DFT results

Crystal	Symmetry	Case	Theory	Remark	Result	experimental value
Zn3Mg3SSe5	Cm, No. 8	+1.5% (001) biaxial strain	DFT (r2SCAN)	-	hole eff. mass (directional harmonic avg.) 0.451 m_0; E(ε) − E(0) 3.548 meV per atom; average in-plane normal stress (+ tensile, − compressive) 1.629 GPa	-
Cu2Se	Pn-3m, No. 224	-	DFT (r2SCAN)	doubtful	hole eff. mass (directional harmonic avg.) 0.773 m_0	Cu2Se (α, Fm-3m): hole mass 0.5 m_e
AlRuLa2O6	P4/mmm, No. 123	-	DFT (LDA)	-	calculated density 7.458 g/cm³; average nearest-neighbor distance ⟨dNN⟩ 2.042 Å; unit cell dimension a 3.826 Å; lattice constant c 7.634 Å; ⟨dNN⟩ (Ru site, 6-fold coordination) 1.938 Å	-
AlInMn4B4	Cmmm, No. 65	under +2.25% shear between [001] and [100]	DFT (r2SCAN)	-	magnetization M 0.6 Bohr magnetons per atom	-
AlScO3	R32, No. 155	-	hybrid DFT (HSE06)	-	calculated bandgap energy 6.2 eV	-
ordered InP0.625As0.375	Pm, No. 6	-	hybrid DFT (HSE06)	-	calculated bandgap energy 0.8 eV	-
TiCl3	P-31m, No. 162	in the ZrCl3 lattice	PBE+D3(BJ)	-	magnetization M 0.2 Bohr magnetons per atom	-
PbSnSeTe	P4/mmm	-1.5% uniaxial strain along [100]	AM05	-	E(ε) − E(0) 1.170 meV per atom; uniaxial stress (tension positive) -0.808 GPa	-
SnO2	P6222, No. 180	-	DFT-PBE	-	atomic volume 23 A^3/atom	SnO2 (P42/mnm): volume 11.92 Å³/atom (diffraction)
Ta3Zr2HfN6	Pmm2, No. 25	-	MACE-MPA-0 (machine-learned potential)	-	atomic volume 11 A^3/atom	-
CdPb3Se4	C2/m, No. 12	+3% (100) biaxial strain	DFT-PBE	-	atomic volume 29 A^3/atom	-
low quartz (SiO2)	-	uniaxial strain ∥ [0001]: -1%	non-SCC DFTB (tight binding)	-	E(ε) − E(0) 0.253 meV per atom; uniaxial stress (tension positive) -0.676 GPa	-
ordered Sn0.5Ge0.25Si0.25	P-4m2, No. 115	+0.5% (001) biaxial strain	r²SCAN+rVV10	-	calculated lowest direct bandgap 0.258 eV	-
CdGe2I6	P-3m1	-	optB88-vdW	-	atomic volume 38 A^3/atom	-
CaCl2	Fm-3m, No. 225	-	PET-MAD-S 1.6 (machine-learned potential)	-	ΔHf -2.7 eV/atom	CaCl2 (deformed rutile, Pnnm): formation enthalpy -2.75 eV/atom (298 K)
SCl	Aea2, No. 41	-	PET-OMAD-S+D3(BJ) (machine-learned potential)	-	atomic volume 24 A^3/atom	-